Na5RbS6 (space group Amm2, No. 38), +3% biaxial strain in the (010) plane, other dimensions held by GGA-PBEsol => electron effective mass 0.38 electron masses
Sc2PCl2I, 2D slab, +3% biaxial strain in its plane by GLLB-SC => computed band gap 2.41 eV
TiSnPb2O6 (space group R3m, No. 160) by PBEsol+U => volume 13.1 Å³ per atom
PtPdS4 (space group P2/m) by rev-vdW-DF2 => density of states within about 0.2 eV of the Fermi level 0.211 states/eV per atom
CsCl-type caesium iodide, at 4.5 GPa by GGA-PBE => computed smallest direct gap 3.879 eV; vs lab value: CsI (Pm-3m) at ambient pressure: band gap = 6.2 eV
WHfSe8 (space group P422, No. 89) by GGA-PBE (remark: without LO-TO splitting) => highest zone-center phonon 213 cm⁻¹
Cu4Au3 (space group Imm2, No. 44), +2% biaxial strain in the (001) plane by PET-OMAD-S (machine-learned potential) => volume 14.0 Å³ per atom
3C-carborundum, +3% biaxial strain in the (111) plane by PET-OMAD-S (machine-learned potential) => volume 10.9 Å³ per atom; vs lab value: unstrained SiC (F-43m): volume = 10.35 Å³/atom (diffraction)
Nb4TiHf2N7 (space group Imm2, No. 44) by GGA-PBEsol => density of states within about 0.4 eV of the Fermi level 0.419 states/eV per atom
cadmium manganite (CdMn2O4) (space group I41/a, No. 88), on the lattice of MgMn2O4 by r²SCAN => magnetic moment 1.14 μB per atom
Ni2PtFe (space group P3m1, No. 156) by r²SCAN (remark: doubtful: it includes the strain energy of another functional's geometry) => formation energy -0.02 eV per atom
PbSnGe2Si16 (space group Pm, No. 6), +3% biaxial strain in the (001) plane by GGA-PBE => volume 23.3 Å³ per atom
HgAu4La2Ge (space group R-3m, No. 166) by GGA-PBEsol => volume 21.9 Å³ per atom
rock-salt potassium iodide by GW (G0W0 from PBE) => computed smallest direct gap 6.269 eV; vs lab value: band gap = 6.34 eV (rock salt, mostly low-temperature values)
GaSr2PN4 (space group P4mm, No. 99) by GGA-PBEsol => density 5.236 g/cm³, mean distance to the nearest neighbour 2.002 Å, lattice constant a 3.717 Å, lattice constant c 7.619 Å, mean distance from the P site to its first shell of neighbours 1.604 Å
wurtzite boron monophosphide by GFN1-xTB (tight binding) => elastic constant C44 114.1 GPa, Poisson's ratio (Hill average) 0.171, Vickers hardness (empirical estimate) 20.69 GPa, longitudinal speed of sound in a polycrystal 10.92 km/s, transverse speed of sound in a polycrystal 6.879 km/s, elastic Debye temperature 985.1 K; vs lab value: BP (F-43m): Poisson's ratio = 0.19, Debye temperature = 985 K; BP (sphalerite, F-43m): microindentation hardness = 37 GPa (low-temperature form)